Task: estimate the r²SCAN+SOC result for Mo5 Nb1 Ta2 in I4/mmm.
Answer: cell volume per atom 16.4 Å³ per atom

As measured, Ca1 F6 Ti1 (R-3m) has a volume of 16.99 Å³/atom (diffraction).
Q: What does SevenNet-l3i5 (machine-learned potential) give for Ca1 F6 Ti1 in R-3?
A: The cell volume per atom is 18.0 Å³ per atom.

Task: estimate the AM05 result for Hg3Zn2S2Te3 in Imm2.
Answer: cell volume per atom 28.2 Å³ per atom

Task: estimate the PET-MAD-S 1.6+D3(BJ) (machine-learned potential) result for Cu2 S1 Si1 Te3 Zn1 in Pc.
Answer: cell volume per atom 23.8 Å³ per atom

Task: estimate the DFT-HSE06 result for RuGa2 in Fddd (+0.5% biaxial strain in the (001) plane).
Answer: cell volume per atom 14.1 Å³ per atom

Task: estimate the DFT-PBEsol result for Fe2 Rh1 Zr3 in P4/mmm.
Answer: cell volume per atom 16.0 Å³ per atom

Q: What does MACE-MPA-0 (machine-learned potential) give for Ru3Co in Pmm2?
A: The cell volume per atom is 13.2 Å³ per atom.

In experiments on C28H16N2 (C2/c) at ambient pressure, the volume is 10.38 Å³/atom (190 K, diffraction).
Q: What does rVV10 give for C$_{28}$H$_{16}$N$_2$ in C2/c (1.5 GPa)?
A: The cell volume per atom is 9.2 Å³ per atom.

Q: What does DFT (LDA) give for B1 Cl5 Ge1 H3 P1 Si1 in P2$_1$/m (1 GPa)?
A: The cell volume per atom is 19.8 Å³ per atom.

In the lab, Ge1 Pd1 Ti1 (P-62m) shows a volume of 15.52 Å³/atom (293 K, diffraction).
Task: estimate the PET-OMat-S (machine-learned potential) result for Ge1 Pd1 Ti1 in F-43m.
Answer: cell volume per atom 17.6 Å³ per atom

Task: estimate the PET-OMat-S (machine-learned potential) result for Ni6Ga2Al in C2/m.
Answer: cell volume per atom 11.8 Å³ per atom

Task: estimate the DFT-PBEsol result for Fe2 Ni3 Pt1 V2 in I4mm.
Answer: cell volume per atom 11.7 Å³ per atom

Task: estimate the DFT-PBEsol result for K4 Pt2 Se1 Te3 in Cm ((100)-plane biaxial strain: -0.8%).
Answer: cell volume per atom 30.3 Å³ per atom

Q: What does DFT-r2SCAN give for Ag1 Cl6 Cs2 Rh1 in Fm-3m?
A: The cell volume per atom is 26.4 Å³ per atom.

Task: estimate the MACE-MPA-0 (machine-learned potential) result for Al2 B1 C1 Nb4 in P312.
Answer: cell volume per atom 15.1 Å³ per atom

Task: estimate the DFT-r2SCAN result for Br6 K2 Li1 Sc1 in I4/m ((001)-plane biaxial strain: +0.75%).
Answer: cell volume per atom 29.8 Å³ per atom

Task: estimate the DFT-r2SCAN result for Ni1 Pd2 Ru1 Si4 in Pm.
Answer: cell volume per atom 13.7 Å³ per atom

Q: What does DFT-PBEsol give for Au2 Ca2 Cu3 in C2/m?
A: The cell volume per atom is 18.5 Å³ per atom.

Experimentally, IrO2 (P42/mnm) has a volume of 10.68 Å³/atom (diffraction).
Q: What does DFT (LDA) give for pyrite-type IrO$_2$?
A: The cell volume per atom is 9.4 Å³ per atom.

Q: What does BEEF-vdW give for LaCuZnGe2 in I-4m2?
A: The cell volume per atom is 19.6 Å³ per atom.

Experiment gives unstrained C6 Cl4 O2 (P21/c) a volume of 17.01 Å³/atom (100 K, diffraction).
Q: What does CHGNet 0.3.0+D3(BJ) (machine-learned potential) give for C6 Cl4 O2 in P2$_1$/c ((001)-plane biaxial strain: +3%) (remark: doubtful: it relaxed to a cell whose proportions differ from the given one's by over 8%)?
A: The cell volume per atom is 16.4 Å³ per atom.

Experimentally, unstrained Cr1 P1 Ti1 (P-62m) has a volume of 12.96 Å³/atom (diffraction).
Q: What does DFT-PBEsol give for Cr1 P1 Ti1 in P-62m ((0001)-plane biaxial strain: +2.4%)?
A: The cell volume per atom is 12.8 Å³ per atom.

Q: What does SOGGA give for Br4 Cl2 Ru1 Tl2 in C2/m ((010)-plane biaxial strain: -0.75%)?
A: The cell volume per atom is 26.2 Å³ per atom.

Q: What does DFT-r2SCAN give for Ca1 La1 Se2 in P4/mmm ((001)-plane biaxial strain: +1.5%)?
A: The cell volume per atom is 28.2 Å³ per atom.